Q: What does r2SCAN+D3(BJ) give for SeTe₂ (space group P1, No. 1) ((001)-plane biaxial strain: -1%)?
A: The cell volume per atom is 31 Å³/atom.

Task: estimate the DFT-LDA result for Ti5WSb2 (space group P-4m2) (remark: doubtful: the average over energy may be far from the value at the Fermi level itself, and can even change the other way).
Answer: average DOS within approximately ±0.2 eV of the Fermi level 1.445 states/eV per atom

Q: What does GGA-PBEsol give for BaSrNiGa (space group R3m, No. 160) (at 2 GPa)?
A: The a-axis length is 4.188 Å, the unit-cell parameter c is 23.46 Å, the density ρ is 4.939 g/cm³, the average nearest-neighbor distance is 2.796 Å and the average nearest-neighbor distance at the 3-coordinate Ni site is 2.418 Å.

Q: What does optB86b-vdW+SOC give for ScIrCoAl (space group F4̄3m, No. 216)?
A: The average DOS within approximately ±0.2 eV of the Fermi level is 0.204 states/eV per atom.

Q: What does r2SCAN meta-GGA give for Mg2Sn2Se3Te (space group Cm)?
A: The shortest Sn–neighbor distance in the first coordination shell is 2.898 Å and the longest Sn–X distance (X = first-shell neighbor) is 3.130 Å.

Task: estimate the MS1 result for Na₃Ba₃AsSb₂ (space group P6̄2m, No. 189).
Answer: CBM effective mass 0.27 m_0

Task: estimate the r2SCAN+rVV10 result for Fe₂Pd₃Zn (space group P4/mmm, No. 123).
Answer: formation enthalpy -0.3 eV/atom

Task: estimate the LAK result for CsBe₄P₃ (space group P4/mmm, No. 123).
Answer: formation enthalpy -0.4 eV/atom

Q: What does HSE06 hybrid DFT give for Mg₄Zn₃O₇ (space group I4/mmm, No. 139) (biaxially strained by -4.5% in the (001) plane, cell otherwise fixed)?
A: The computed bandgap is 4.0 eV.

Task: estimate the MACE-MPA-0 (machine-learned potential) result for Pb₂ZnO₂Cl₂ (space group C2/m, No. 12) (remark: doubtful: it includes the strain energy of another functional's geometry).
Answer: formation enthalpy -1.4 eV/atom

Task: estimate the r2SCAN meta-GGA result for ScPdAg (space group Cmcm) (+1.5% shear strain between [010] and [100]).
Answer: average nearest-neighbor distance 2.794 Å, shortest Ag–neighbor distance in the first coordination shell 2.796 Å and longest Ag–X distance (X = first-shell neighbor) 3.502 Å

Q: What does DD-r2SCANH give for wurtzite BP ((112̄0)-plane biaxial strain: +2.25%)?
A: The computed bandgap is 1.8 eV.
Experimentally, unstrained BP (F-43m) has a band gap of 2.0 eV (300 K).